First-principles data

TaRh$_{2}$(001) in Cmcm, no. 63, film thickness 7.8 Å by DFT (LDA) (remark: doubtful: it includes the strain energy of another functional's geometry) => E$_{surf}$ 3.14 J/m^2
InBi in P$\bar{6}$m2, no. 187, Hg incorporated on the In sublattice ($\mathrm{Hg_{In}}$), site fraction 1/18 by SCAN+rVV10 (remark: doubtful: the cells may differ in a second way, such as a distortion that only some of them made, so their differences needn't come from the stated change) => D(E) averaged from about 0.4 eV below to about 0.4 eV above E$_{F}$ 0.465 states/eV per atom
Ca$_{3}$MgCuSe$_{5}$ in Imm2, no. 44 by PET-MAD-S 1.6 (machine-learned potential) => ΔE$_{f}$ -1.58 eV atom⁻¹
HgP2 in P-3m1, neutral P-on-Hg antisite, 27-atom cell, P-rich by rVV10 => E$_{form}$ 1.50 eV
WCl$_{3}$Br in C2/m, no. 12, Te incorporated on the Br sublattice ($\mathrm{Te_{Br}}$), site fraction 1/6 by HSE06+D3(BJ) (remark: doubtful) => cell spin magnetic moment 1 Bohr magnetons
V$_{3}$WO$_{8}$ in Immm, no. 71 by PET-OMat-S (machine-learned potential) => G$_{VRH}$ 85.14 GPa, Hill Young's modulus E$_{H}$ 223.4 GPa, largest normal-mode wavenumber at the simulation cell's Brillouin-zone center 809.2 cm^-1, isotropic Poisson ratio (VRH) 0.312, polycrystalline longitudinal elastic wave velocity v$_{l}$ 7.310 km/s, shear sound speed (polycrystalline) 3.822 km/s
Na3BiO4 in P2/c by r2SCAN+D3(BJ) => calculated E$_{gap}$ 1.59 eV; vs observed: band gap = 2.61 eV (monoclinic, powder)
Pd$_{8}$Sn in I4/mmm, no. 139 by optPBE-vdW => volume per atom 16.0 Å^3/atom
MoCoGa(110) in F$\bar{4}$3m, no. 216, film thickness 7.9 Å by mBEEF => E$_{vac}$ − E$_{F}$ 4.47 eV
chalcopyrite CuGaS$_{2}$, Ge incorporated on the Ga sublattice ($\mathrm{Ge_{Ga}}$), site fraction 1/8 by hybrid DFT (HSE06) (remark: doubtful: it includes the strain energy of another functional's geometry) => substitutional energy 2.42 eV
Y3ScAg2 in P4/mmm, (110) surface, 10.1 Å film by DFT (r2SCAN) => D(E) averaged from about 0.2 eV below to about 0.2 eV above E$_{F}$ 1.053 states/eV per atom
YbFe2Ge2 in I4/mmm, Zn substituting for Ge, 1 in 10 by PET-OMat-S (machine-learned potential) => substitutional energy 0.82 eV